revTPSS predicts that cubic AlCs2H6Na (#225) has a volume per atom of 15.5 Å3/atom.

GFN1-xTB (tight binding) predicts that zincblende AlAs has a volume per atom of 21.7 Å3/atom. In the lab, AlAs (F-43m) shows a volume of 22.67 Å³/atom (diffraction).

r2SCAN predicts that orthorhombic Ge2Si2WZr (#38) has a volume per atom of 15.6 Å3/atom.

PBE predicts that monoclinic GeSi3 (#12) (-0.75% axial strain in the [100] direction) has a volume per atom of 21.2 Å3/atom.

MACE-MPA-0 (machine-learned potential) gives rhombohedral Cu5Ge2 (#166) a volume per atom of 14.0 Å3/atom.

PBE predicts that Ti5C2N3 (I4/mmm) (+3% uniaxial strain along [001]) has a volume per atom of 10.0 Å3/atom.

r2SCAN gives orthorhombic B3O6Y (#72) (biaxially strained by -1.2% in the (100) plane) a volume per atom of 9.6 Å3/atom.

RPBE gives cubic NiTi2 (#225) a volume per atom of 17.1 Å3/atom. As measured, NiTi2 (Fd-3m) has a volume of 14.94 Å³/atom (diffraction).

PET-OMat-S (machine-learned potential) gives trigonal Ge5Sn3 (#156) a volume per atom of 28.5 Å3/atom.

PBEsol gives tetragonal O6SnSrTi2 (#123) (at 4.5 gigapascals) a volume per atom of 11.6 Å3/atom.

PBE predicts that orthorhombic Ag2AuSb3 (#42) has a volume per atom of 23.1 Å3/atom.

PET-MAD-S 1.6+D3(BJ) (machine-learned potential) gives monoclinic As2GaIn (#8) (Cm site ordering, fraction of unlike pairs = 61%) a volume per atom of 25.1 Å3/atom.

PET-OMAD-S+D3(BJ) (machine-learned potential) predicts that beta-CdH2O2 (biaxially strained by -1.6% in the (0001) plane) has a volume per atom of 9.3 Å3/atom. When unstrained CdH2O2 (Cm) is measured, the volume is 9.85 Å³/atom (diffraction).

PBEsol predicts that tetragonal Al2InN3 (#139) has a volume per atom of 10.0 Å3/atom.

PET-OMat-S (machine-learned potential) gives HfVO4 (I-4m2) (-2% biaxial strain in the (001) plane) a volume per atom of 12.6 Å3/atom.

PBE gives orthorhombic O4SnTi (#30) (-2.4% axial strain in the [010] direction) a volume per atom of 11.4 Å3/atom.

MACE-MPA-0 (machine-learned potential) gives β-CaGe2 a volume per atom of 23.7 Å3/atom.

PET-MAD-S 1.6+D3(BJ) (machine-learned potential) gives BaZrSi3O9 (P-6c2) (-4.5% biaxial strain in the (0001) plane) a volume per atom of 13.5 Å3/atom.

PBE gives Pb2SbBr (P3m1) (+0.75% biaxial strain in the (0001) plane) a volume per atom of 39.7 Å3/atom.

SevenNet-l3i5 (machine-learned potential) predicts that hexagonal AlInSe3 (#194) has a volume per atom of 25.1 Å3/atom.

GFN1-xTB (tight binding) predicts that monoclinic Al5As4P (#8) has a volume per atom of 21.6 Å3/atom.

PBE gives Ag3Bi2PSe6 (P-3m1) a volume per atom of 23.6 Å3/atom.

PBEsol predicts that Sr2TiRuO6 (P4/mmm) (-0.75% biaxial strain in the (001) plane) has a volume per atom of 11.7 Å3/atom.

r2SCAN gives monoclinic Al3Ga3In2N8 (#6) (Pm site ordering, fraction of unlike pairs = 60%) a volume per atom of 12.0 Å3/atom.

PBE+U gives triclinic FeMn4NiO8 (#1) a volume per atom of 11.3 Å3/atom.

PET-MAD-S 1.6+D3(BJ) (machine-learned potential) gives trigonal BaCCd2Se (#156) (biaxially strained by +2% in the (0001) plane) a volume per atom of 23.9 Å3/atom.

PBE gives Ni3AgMg4 (Cmmm) a volume per atom of 15.3 Å3/atom.

PBE gives L10 GaTi (#123) (-1.2% axial strain in the [001] direction) a volume per atom of 15.7 Å3/atom.

WC predicts that cubic AlTa3 (#223) has a volume per atom of 17.2 Å3/atom.

Tersoff (force field) predicts that rhombohedral GeSi (#160) has a volume per atom of 21.3 Å3/atom.

PBEsol predicts that monoclinic ReS4Zn (#10) (at 12 gigapascals) has a volume per atom of 15.2 Å3/atom.

MACE-MPA-0 (machine-learned potential) predicts that rhombohedral Al3GaO6 (#146) (-3% axial strain in the [0001] direction) has a volume per atom of 8.9 Å3/atom.